First-principles data

Rb₂Te₂ (No. 55)
functional: r2SCAN+rVV10 with independent particles and HSE06's gap, at long wavelengths
long-wavelength birefringence in the independent-particle approximation: 0.658
static refractive index in the independent-particle approximation: 2.38

Ba2GdSbO6 (Fm-3m)
functional: HSE06 hybrid DFT
theoretical band gap: 5.6 eV
measured: band gap = 4.46 eV (UV-Vis reflectance)

Tb₂Au₂In (No. 127)
functional: r2SCAN meta-GGA
intraband plasma energy at the r2SCAN level: 3.84 eV
electrical resistivity of a square nanowire 8 nm wide at 300 K (r2SCAN): 39.0 uOhm cm
Ziman resistivity ρe-ph at T = 77 K (r²SCAN): 12.17 uOhm cm
electron transport lifetime τtr at 300 K (Drude model, r2SCAN): 6.2 fs
temperature coefficient of the phonon-limited resistivity at 300 K in r2SCAN: 0.340 % per K
electrical resistivity anisotropy ratio (max/min): 2.40

Be₃AlPSe₃ (No. 31), (010) face
functional: r2SCAN meta-GGA
E_surf: 0.5 J m⁻²

Sc₃SiSe₂ (No. 15), (131) face
functional: r2SCAN meta-GGA
WF: 3.5 eV

MgSnGe₂Se₄ (No. 115)
functional: HSE06 with spin-orbit coupling
HSE06+SOC band gap: 0.00 eV
HSE06 topologically non-trivial gap: 0.00 eV

ZnMnS₂ (No. 33), (110) face
functional: r2SCAN meta-GGA
ionisation energy: 6.1 eV

RbZnTiOF₅ (No. 74)
functional: PBE0
theoretical smallest direct gap: 5.77 eV
crystal density: 3.73 g/cm³
energy above the convex hull of competing phases: 35 meV/atom

Ge₄O₃S₅ (No. 3)
functional: HSE06 hybrid DFT
theoretical band gap: 3.6 eV

Cr3O5 (C2/c)
functional: r2SCAN+U
volumetric specific heat at 298 K from r2SCAN+U harmonic phonons: 2.98 MJ/(m³·K)

HfTi₂Nb₄Mo (No. 12), (201̄) face
functional: r2SCAN meta-GGA
E_surf: 2.3 J m⁻²

Na3Be3GeAs2 (P-62m)
functional: r2SCAN meta-GGA
crystal density: 3.09 g/cm³
energy above the convex hull of competing phases: 117 meV/atom
atomization energy per atom: 2.98 eV per atom
total density of states (TDOS) at EF: 0.23 per eV per atom

Lu₂Mo₂O₇ (No. 88)
functional: r2SCAN+U
heat of formation: -2.9 eV per atom

Ca₃Rh₅In (No. 164), (101̄1) face
functional: r2SCAN meta-GGA
WF: 2.7 eV

Ca₃B₇C₁₃ (No. 25)
functional: r2SCAN meta-GGA
average volume per atom: 12 Å3/atom

CaV₄O₁₁ (No. 63)
functional: DD-r2SCANH
bandgap difference (lowest direct − fundamental, DD-r2SCANH): 0.04 eV

Cd2NiO4 (P4122), temperature: 600, carriers: holes, doping: 19
functional: r2SCAN+U
AMSET hole mobility along the second-best axis at 600 K: 1 cm² V⁻¹ s⁻¹
relative contribution of polar optical phonons to hole scattering in the pure crystal at 600 K: 99 %
Fröhlich scattering rate for holes in the pristine material at 600 K: 338.9 per ps
μh (p = 10¹⁹ cm⁻³, 600 K, AMSET): 1 cm² V⁻¹ s⁻¹
σ (p = 10¹⁹ cm⁻³, 600 K, AMSET): 1 S/cm
AMSET best-axis power factor S²σ at optimal hole doping at 600 K: 7.3 μW/(cm K²)

K2PdS2 (Immm)
functional: DFT (PBEsol)
G-modulus: 19 GPa
modulus of elasticity: 49 GPa

Li₂Ta₃S₆ (No. 193)
functional: r2SCAN meta-GGA
bulk modulus: 73 GPa

Zr₁₃Re₂ (No. 87)
functional: r2SCAN meta-GGA
net magnetic moment μ: 0.0 μB per atom

Co4Be2Ge3 (R-3m)
functional: r2SCAN meta-GGA
γ_min for Γ-point modes with ω > 50 cm⁻¹: 1.36
mode Grüneisen parameter of the highest-frequency zone-center phonon: 2.04
slope of wavenumber versus pressure for the highest mode at the Brillouin zone centre: 4.73 cm⁻¹ per GPa
highest Γ-point phonon frequency without LO–TO splitting: 436 cm-1
dω/dP of the highest Raman-active mode: 4.73 cm⁻¹ per GPa
bulk modulus under hydrostatic pressure: 188 GPa

Zn₂SnAs₂I₂ (No. 115)
functional: HSE06 hybrid DFT
assured Nv*K* for holes (HSE06): 0.8
assured DOS mass md* for holes from HSE06: 0.70 m₀
electron complexity factor (HSE06): 0.9
HSE06 electron effective mass along the lightest direction: 0.19 m₀
HSE06 electron effective mass along the heaviest direction: 0.25 m₀
minimum same-k energy spacing from the lowest conduction band to the next near the conduction band minimum in HSE06: 0.35 eV

Sr4Ti4N7 (P-42m), (001) surface
functional: r2SCAN meta-GGA
WF: 1.8 eV

MgBeSe₂ (No. 115), temperature: 300, grain: 20
functional: Boltzmann equation in r2SCAN+rVV10
average κL at 300 K (BTE, r2SCAN): 25.28 W/m·K
minimum over directions of the lattice thermal conductivity κl at 300 K from r2SCAN Boltzmann transport: 20.52 W/m·K
ratio of maximum to minimum directional lattice thermal conductivity at 300 K from the Boltzmann transport equation with the r2SCAN functional: 1.35
r2SCAN Boltzmann-equation mean phonon linewidth relative to frequency at 300 K: 0.70 %
Wigner coherence term as a fraction of the total lattice thermal conductivity at 300 K (r2SCAN, Boltzmann transport): 0.00 %
average lattice thermal conductivity at 300 K for a grain size of 20 nm (r2SCAN+rVV10): 5.8 W/m·K

Cu2GaAlO4 (C2/m), temperature: 300
functional: r2SCAN meta-GGA
lattice thermal conductivity κL in the c direction at 300 K from the phonon BTE with the r2SCAN functional: 20.30 W/m·K

MgInSbTe (R3m), (10-14) surface
functional: r2SCAN+rVV10
E_surf: 0.7 J m⁻²

LiAlCr₄O₈ (No. 216)
functional: r2SCAN+U
maximum local magnetic moment: 2.38 Bohr magnetons
saturation magnetisation μ_0M_s: 0.00 T
energy gain of the FM state over the most stable alternative spin configuration: -50 meV per magnetic atom

CuZnAuSiTe₄ (No. 82)
functional: r2SCAN's bands fitted to HSE06's (with spin-orbit coupling)
HSE06 band gap of the underlying bands, including spin–orbit coupling: 1.20 eV

ZnGaON (No. 160)
functional: r2SCAN meta-GGA
crystal density: 5.93 g/cm³
atomization energy per atom: 4.13 eV per atom

WOBr4 (I4), temperature: 600, bands: hse06, carriers: holes, doping: 19
functional: strained cells' levels (r2SCAN, without spin-orbit coupling)
DP constant for holes: 0.6 eV

Hf₄NiSi (No. 124)
functional: r2SCAN meta-GGA
G-modulus: 53 GPa
modulus of elasticity: 140 GPa

K₂H (No. 164), (011̄1) face
functional: r2SCAN meta-GGA
WF: 2.1 eV